First-principles data

formula & space group & system & method & remark & volume [Å³ per atom] & expt. \\
\hline
tetragonal La$_{2}$TiRuO$_{6}$ & P4/mmm & under 2 GPa pressure & DFT (r2SCAN) & - & 12.2 & - \\
tetragonal Ti$_{6}$ZnAlC$_{2}$ & P4/mmm & - & MACE-MPA-0 (machine-learned potential) & - & 14.1 & - \\
tetragonal SnGeSi$_{14}$ & P$\bar{4}$2m & - & DFT-PBEsol & - & 21.0 & - \\
InAl3AsBi3 & Cm & - & PET-OMat-S (machine-learned potential) & - & 32.2 & - \\
rhombohedral Y$_{2}$Ni$_{2}$SiTe & R3m & (0001) plane strained biaxially by -1% & DFT (LDA) & - & 18.7 & - \\
tetragonal MnCoPd$_{3}$Ni$_{3}$ & P$\bar{4}$m2 & (001) plane strained biaxially by -0.5% & PET-OMat-S (machine-learned potential) & - & 12.9 & - \\
hexagonal In$_{3}$GaN$_{4}$ & P6$_{3}$mc & - & GFN1-xTB (tight binding) & - & 16.1 & - \\
monoclinic W$_{3}$MoO$_{12}$ & Cm & under 7.5 GPa pressure & CHGNet 0.3.0 (machine-learned potential) & - & 13.9 & - \\
wurtzite BN & - & - & DFT-PBE & - & 6.0 & BN (F-43m): volume 5.91 Å³/atom (diffraction) \\
ST12 C & - & - & AIREBO (force field) & doubtful: it relaxed to a cell whose proportions differ from the given one's by over 8% & 6.0 & C (Fd-3m): volume 5.67 Å³/atom (293 K, diffraction) \\
GaAlP2 & P3m1 & - & DFT (r2SCAN) & - & 20.4 & - \\
trigonal InGaSbAs & P3m1 & - & DFT (LDA) & - & 27.6 & - \\